Crystal	Symmetry	Case	Functional	Remark	Result	experimental value
AuY₃S₆	P-1, No. 2	evaluated at temperature T = 300 K	r2SCAN meta-GGA	-	lattice thermal conductivity 3.8 W/(m K); isotopically pure lattice thermal conductivity 3.8 W/(m K); lattice thermal conductivity in 100 nm grains 2.3 W/(m K); lattice thermal diffusivity 2.3 mm²/s; isochoric heat capacity 1.64 MJ/(m³ K); heat capacity weighted anharmonic linewidth percent of frequency 2.2	-
HoAsSe	Pnma, No. 62	evaluated at temperature T = 300 K	r2SCAN meta-GGA	metallic, and in good metals electrons carry most of the heat; the lattice part leaves out scattering by electrons, so may be too high	lattice thermal conductivity 5.8 W/(m K); isotopically pure lattice thermal conductivity 5.9 W/(m K); lattice thermal conductivity in 100 nm grains 4.5 W/(m K); lattice thermal diffusivity 3.2 mm²/s; isochoric heat capacity 1.81 MJ/(m³ K); heat capacity weighted anharmonic linewidth percent of frequency 0.75	-
Ga₂Cu₂TeS₃	C2, No. 5	evaluated at temperature T = 300 K	r2SCAN meta-GGA	-	lattice thermal conductivity 7.8 W/(m K); isotopically pure lattice thermal conductivity 7.9 W/(m K); lattice thermal conductivity in 100 nm grains 3.2 W/(m K); lattice thermal diffusivity 4.2 mm²/s; isochoric heat capacity 1.85 MJ/(m³ K); heat capacity weighted anharmonic linewidth percent of frequency 2.7	-
Ba₆SrZrB₆O₁₈	R-3, No. 148	evaluated at temperature T = 300 K	r2SCAN meta-GGA	-	lattice thermal conductivity 1.5 W/(m K); isotopically pure lattice thermal conductivity 1.5 W/(m K); lattice thermal conductivity in 100 nm grains 1.2 W/(m K); lattice thermal diffusivity 0.74 mm²/s; isochoric heat capacity 1.97 MJ/(m³ K); heat capacity weighted anharmonic linewidth percent of frequency 3.0	-
GaRbPH	P3m1, No. 156	evaluated at temperature T = 300 K	r2SCAN meta-GGA	-	lattice thermal conductivity 2.8 W/(m K); isotopically pure lattice thermal conductivity 2.9 W/(m K); lattice thermal conductivity in 100 nm grains 2.3 W/(m K); lattice thermal diffusivity 1.9 mm²/s; isochoric heat capacity 1.48 MJ/(m³ K); heat capacity weighted anharmonic linewidth percent of frequency 2.6	-
Cu₃Ba₂O₅	Cmmm, No. 65	evaluated at temperature T = 300 K	r2SCAN meta-GGA	-	lattice thermal conductivity (a) 7.0 W/(m K); lattice thermal conductivity (b) 4.9 W/(m K); lattice thermal conductivity (c) 3.0 W/(m K)	-
ZnBeSi₂P₄	I-4, No. 82	evaluated at temperature T = 600 K	r2SCAN meta-GGA	-	lattice thermal conductivity (a) 17 W/(m K); lattice thermal conductivity (b) 17 W/(m K); lattice thermal conductivity (c) 16 W/(m K)	-
VCrMnSe₄	Cm, No. 8	evaluated at temperature T = 600 K	r2SCAN meta-GGA	metallic, and in good metals electrons carry most of the heat; the lattice part leaves out scattering by electrons, so may be too high	lattice thermal conductivity 1.6 W/(m K); isotopically pure lattice thermal conductivity 1.6 W/(m K); lattice thermal conductivity in 100 nm grains 1.4 W/(m K); lattice thermal diffusivity 0.81 mm²/s; isochoric heat capacity 2.02 MJ/(m³ K); heat capacity weighted anharmonic linewidth percent of frequency 3.9	-
Pt₄Zr₃Sb₄	I-42m, No. 121	evaluated at temperature T = 600 K	r2SCAN meta-GGA	-	lattice thermal conductivity 3.9 W/(m K); isotopically pure lattice thermal conductivity 3.9 W/(m K); lattice thermal conductivity in 100 nm grains 2.5 W/(m K); lattice thermal diffusivity 2.2 mm²/s; isochoric heat capacity 1.76 MJ/(m³ K); heat capacity weighted anharmonic linewidth percent of frequency 1.1	-
Na2CaP2O7	P-1	at 300 K	r2SCAN meta-GGA	-	lattice thermal conductivity 1.4 W/(m K); isotopically pure lattice thermal conductivity 1.4 W/(m K); lattice thermal conductivity in 100 nm grains 1.3 W/(m K); lattice thermal diffusivity 0.64 mm²/s; isochoric heat capacity 2.19 MJ/(m³ K); heat capacity weighted anharmonic linewidth percent of frequency 4.7	-
B4 MgO	-	evaluated at temperature T = 300 K	r2SCAN meta-GGA	-	lattice thermal conductivity 110 W/(m K); isotopically pure lattice thermal conductivity 120 W/(m K); lattice thermal conductivity in 100 nm grains 61 W/(m K); lattice thermal diffusivity 43 mm²/s; isochoric heat capacity 2.54 MJ/(m³ K); heat capacity weighted anharmonic linewidth percent of frequency 0.43	MgO (Fm-3m): thermal conductivity 36 W/(m K) (approximate value)
Al₂MnO₄	Imma, No. 74	evaluated at temperature T = 600 K	r2SCAN+U	-	lattice thermal conductivity (a) 7.0 W/(m K); lattice thermal conductivity (b) 7.1 W/(m K); lattice thermal conductivity (c) 7.1 W/(m K)	-
CdZnSi2P4	I-4	at 600 K	r2SCAN meta-GGA	-	lattice thermal conductivity (a) 6.9 W/(m K); lattice thermal conductivity (b) 6.9 W/(m K); lattice thermal conductivity (c) 6.6 W/(m K)	-
MoCuO₄-III	-	evaluated at temperature T = 600 K	r2SCAN meta-GGA	-	lattice thermal conductivity (a) 2.7 W/(m K); lattice thermal conductivity (b) 3.9 W/(m K); lattice thermal conductivity (c) 2.5 W/(m K)	-
MnTi2SbO8	Cmmm	at 300 K	r2SCAN+U	-	lattice thermal conductivity 10 W/(m K); isotopically pure lattice thermal conductivity 10 W/(m K); lattice thermal conductivity in 100 nm grains 7.7 W/(m K); lattice thermal diffusivity 3.7 mm²/s; isochoric heat capacity 2.81 MJ/(m³ K); heat capacity weighted anharmonic linewidth percent of frequency 2.7	-
2H-WS₂	-	evaluated at temperature T = 600 K	r2SCAN+rVV10	-	lattice thermal conductivity (a) 90 W/(m K); lattice thermal conductivity (b) 90 W/(m K); lattice thermal conductivity (c) 0.95 W/(m K)	-
MnRhSe2	Pmm2	at 300 K	r2SCAN+rVV10	metallic, and in good metals electrons carry most of the heat; the lattice part leaves out scattering by electrons, so may be too high	lattice thermal conductivity 2.4 W/(m K); isotopically pure lattice thermal conductivity 2.4 W/(m K); lattice thermal conductivity in 100 nm grains 1.8 W/(m K); lattice thermal diffusivity 1.2 mm²/s; isochoric heat capacity 1.91 MJ/(m³ K); heat capacity weighted anharmonic linewidth percent of frequency 3.3	-
Pd₂BaO₃	I4₁/amd, No. 141	evaluated at temperature T = 300 K	r2SCAN meta-GGA	-	lattice thermal conductivity 3.6 W/(m K); isotopically pure lattice thermal conductivity 3.7 W/(m K); lattice thermal conductivity in 100 nm grains 2.7 W/(m K); lattice thermal diffusivity 1.7 mm²/s; isochoric heat capacity 2.14 MJ/(m³ K); heat capacity weighted anharmonic linewidth percent of frequency 4.2	-
La₃WO₉B	P6₃, No. 173	evaluated at temperature T = 300 K	r2SCAN meta-GGA	-	lattice thermal conductivity 1.4 W/(m K); isotopically pure lattice thermal conductivity 1.5 W/(m K); lattice thermal conductivity in 100 nm grains 1.2 W/(m K); lattice thermal diffusivity 0.63 mm²/s; isochoric heat capacity 2.27 MJ/(m³ K); heat capacity weighted anharmonic linewidth percent of frequency 3.6	-
beta-SeO₂	-	evaluated at temperature T = 300 K	r2SCAN+rVV10	-	lattice thermal conductivity 1.9 W/(m K); isotopically pure lattice thermal conductivity 1.9 W/(m K); lattice thermal conductivity in 100 nm grains 1.7 W/(m K); lattice thermal diffusivity 0.83 mm²/s; isochoric heat capacity 2.26 MJ/(m³ K); heat capacity weighted anharmonic linewidth percent of frequency 4.1	-
ScZn₂SbO₆	R3, No. 146	evaluated at temperature T = 300 K	r2SCAN meta-GGA	-	lattice thermal conductivity (a) 4.7 W/(m K); lattice thermal conductivity (b) 4.7 W/(m K); lattice thermal conductivity (c) 4.5 W/(m K)	-
perovskite VHoO₃	-	evaluated at temperature T = 300 K	r2SCAN+U	-	lattice thermal conductivity (a) 7.2 W/(m K); lattice thermal conductivity (b) 6.3 W/(m K); lattice thermal conductivity (c) 6.4 W/(m K)	-
Sc2CrTeO8	Cmmm	at 600 K	r2SCAN meta-GGA	-	lattice thermal conductivity 8.4 W/(m K); isotopically pure lattice thermal conductivity 8.4 W/(m K); lattice thermal conductivity in 100 nm grains 6.3 W/(m K); lattice thermal diffusivity 2.5 mm²/s; isochoric heat capacity 3.37 MJ/(m³ K); heat capacity weighted anharmonic linewidth percent of frequency 3.0	-
K3CeY2Se6	C2/m	at 300 K	r2SCAN+rVV10	-	lattice thermal conductivity 3.5 W/(m K); isotopically pure lattice thermal conductivity 3.6 W/(m K); lattice thermal conductivity in 100 nm grains 2.7 W/(m K); lattice thermal diffusivity 2.6 mm²/s; isochoric heat capacity 1.36 MJ/(m³ K); heat capacity weighted anharmonic linewidth percent of frequency 1.1	-
CaYAgTe2Se	Cmcm	at 300 K	r2SCAN+rVV10	-	lattice thermal conductivity (a) 1.4 W/(m K); lattice thermal conductivity (b) 0.91 W/(m K); lattice thermal conductivity (c) 0.93 W/(m K)	-
PdCoAgO₄	Imma, No. 74	evaluated at temperature T = 600 K	r2SCAN+U	-	lattice thermal conductivity 4.8 W/(m K); isotopically pure lattice thermal conductivity 4.9 W/(m K); lattice thermal conductivity in 100 nm grains 3.9 W/(m K); lattice thermal diffusivity 1.4 mm²/s; isochoric heat capacity 3.39 MJ/(m³ K); heat capacity weighted anharmonic linewidth percent of frequency 2.1	-
VAgCs₂S₄	Fddd, No. 70	evaluated at temperature T = 300 K	r2SCAN+rVV10	-	lattice thermal conductivity 0.43 W/(m K); isotopically pure lattice thermal conductivity 0.43 W/(m K); lattice thermal conductivity in 100 nm grains 0.39 W/(m K); lattice thermal diffusivity 0.35 mm²/s; isochoric heat capacity 1.25 MJ/(m³ K); heat capacity weighted anharmonic linewidth percent of frequency 6.2	-
ZnCd₂Se₃	Imm2, No. 44	evaluated at temperature T = 300 K	r2SCAN+rVV10	-	lattice thermal conductivity 5.1 W/(m K); isotopically pure lattice thermal conductivity 5.2 W/(m K); lattice thermal conductivity in 100 nm grains 2.6 W/(m K); lattice thermal diffusivity 3.4 mm²/s; isochoric heat capacity 1.51 MJ/(m³ K); heat capacity weighted anharmonic linewidth percent of frequency 2.3	ZnCd2Se3 (alloy, P63mc): thermal conductivity 2.449 W/(m K) (295 K, photopyroelectric diffusivity and effusivity)
Sr3GeO	Pnma	at 300 K	r2SCAN+rVV10	-	lattice thermal conductivity (a) 2.0 W/(m K); lattice thermal conductivity (b) 2.0 W/(m K); lattice thermal conductivity (c) 2.0 W/(m K)	-
HfMnCuS₄	Imma, No. 74	evaluated at temperature T = 600 K	r2SCAN meta-GGA	-	lattice thermal conductivity 1.8 W/(m K); isotopically pure lattice thermal conductivity 1.8 W/(m K); lattice thermal conductivity in 100 nm grains 1.3 W/(m K); lattice thermal diffusivity 0.86 mm²/s; isochoric heat capacity 2.12 MJ/(m³ K); heat capacity weighted anharmonic linewidth percent of frequency 7.1	-
Pd₃Ca₂O₈	C2/m, No. 12	evaluated at temperature T = 300 K	r2SCAN meta-GGA	-	lattice thermal conductivity (a) 12 W/(m K); lattice thermal conductivity (b) 22 W/(m K); lattice thermal conductivity (c) 21 W/(m K)	-
NbBa₃KO₆	R-3c, No. 167	evaluated at temperature T = 300 K	r2SCAN meta-GGA	-	lattice thermal conductivity 2.8 W/(m K); isotopically pure lattice thermal conductivity 2.8 W/(m K); lattice thermal conductivity in 100 nm grains 2.0 W/(m K); lattice thermal diffusivity 1.4 mm²/s; isochoric heat capacity 2.05 MJ/(m³ K); heat capacity weighted anharmonic linewidth percent of frequency 2.8	-